Formula; Space group; measured; Functional; Remark; Result
Rb2SrCa6; P-3m1; -; r²SCAN+rVV10; the magnetic order is undecided; "maximum local magnetic moment 0.05 μ_B; magnetisation μ0M 0.00 T; magnitude of the spin polarization at the Fermi level 0.00 %; E(lowest non-FM order) − E(FM) -3 meV per magnetic atom"
Cr2W10N13; P4/mbm; -; r²SCAN; -; "maximum local magnetic moment 1.99 μ_B; magnetisation μ0M 0.00 T; magnitude of the spin polarization at the Fermi level 0.00 %; E(lowest non-FM order) − E(FM) -24 meV per magnetic atom"
MnCo; P4/mmm; -; GGA-PBEsol; -; "maximum local magnetic moment 2.13 μ_B; magnetisation μ0M 0.00 T; magnitude of the spin polarization at the Fermi level 0.00 %"
NaFe10Co12Bi2; Pmmm; -; r²SCAN; the magnetic order is undecided; "maximum local magnetic moment 3.09 μ_B; magnetisation μ0M 1.71 T; magnitude of the spin polarization at the Fermi level 9 %; E(lowest non-FM order) − E(FM) 0.0 meV per magnetic atom"
Nb₃V₂Ge₃C; P6₃/mcm; -; r²SCAN+rVV10; -; "maximum local magnetic moment 1.15 μ_B; magnetisation μ0M 0.00 T; magnitude of the spin polarization at the Fermi level 0.00 %; E(lowest non-FM order) − E(FM) -26 meV per magnetic atom"
Gd₁₂YCu₃O₂₄; P1̄; -; HSE; the magnetic order is undecided; "maximum local magnetic moment 6.87 μ_B; magnetisation μ0M 0.00 T; E(lowest non-FM order) − E(FM) -2 meV per magnetic atom"
YTiGe; P4/nmm; -; r²SCAN; -; "maximum local magnetic moment 0.74 μ_B; magnetisation μ0M 0.09 T; magnitude of the spin polarization at the Fermi level 35 %; E(lowest non-FM order) − E(FM) 37 meV per magnetic atom"
Sc5Pt2In4; Pbam; -; r²SCAN; the magnetic order is undecided; "maximum local magnetic moment 0.22 μ_B; magnetisation μ0M 0.02 T; magnitude of the spin polarization at the Fermi level 5 %; E(lowest non-FM order) − E(FM) 0.0 meV per magnetic atom"
CoNi3Pt2; C2/m; -; r²SCAN; -; "maximum local magnetic moment 2.07 μ_B; magnetisation μ0M 0.78 T; magnitude of the spin polarization at the Fermi level 63 %; E(lowest non-FM order) − E(FM) 30 meV per magnetic atom"
GdHf₁₆(PN₄)(CN₂)₉N₁₄; P3; -; r²SCAN; the magnetic order is undecided; "maximum local magnetic moment 6.88 μ_B; magnetisation μ0M 0.11 T; E(lowest non-FM order) − E(FM) 0.0 meV per magnetic atom"
NaLa₂₃V₇O₄₄(PO₄); P1; -; HSE; the magnetic order is undecided; "maximum local magnetic moment 1.44 μ_B; magnetisation μ0M 0.13 T; E(lowest non-FM order) − E(FM) 0.0 meV per magnetic atom"
RbMnZnAs₂; Pnma; -; r²SCAN; -; "maximum local magnetic moment 3.84 μ_B; magnetisation μ0M 0.00 T; magnitude of the spin polarization at the Fermi level 0.00 %; E(lowest non-FM order) − E(FM) -8 meV per magnetic atom"
AcO; R3m; -; r²SCAN+rVV10; -; "maximum local magnetic moment 0.15 μ_B; magnetisation μ0M 0.00 T; magnitude of the spin polarization at the Fermi level 11 %"
orthorhombic LuFeO3; Pnma; "saturation magnetisation 0.0119 T (orthoferrite, weak net moment); LuFeO3 (P63cm): ordered moment 2.84 μB (for Fe, 6 K, neutron diffraction)"; r²SCAN; -; "maximum local magnetic moment 3.80 μ_B; magnetisation μ0M 0.00 T; E(lowest non-FM order) − E(FM) -272 meV per magnetic atom"
Ba₂₄CuSb₇(BO₃)₈; P3̄m1; -; HSEsol; -; "maximum local magnetic moment 0.07 μ_B; magnetisation μ0M 0.00 T"
YScSi; I4/mmm; -; r²SCAN; -; "maximum local magnetic moment 0.22 μ_B; magnetisation μ0M 0.14 T; magnitude of the spin polarization at the Fermi level 44 %; E(lowest non-FM order) − E(FM) 11 meV per magnetic atom"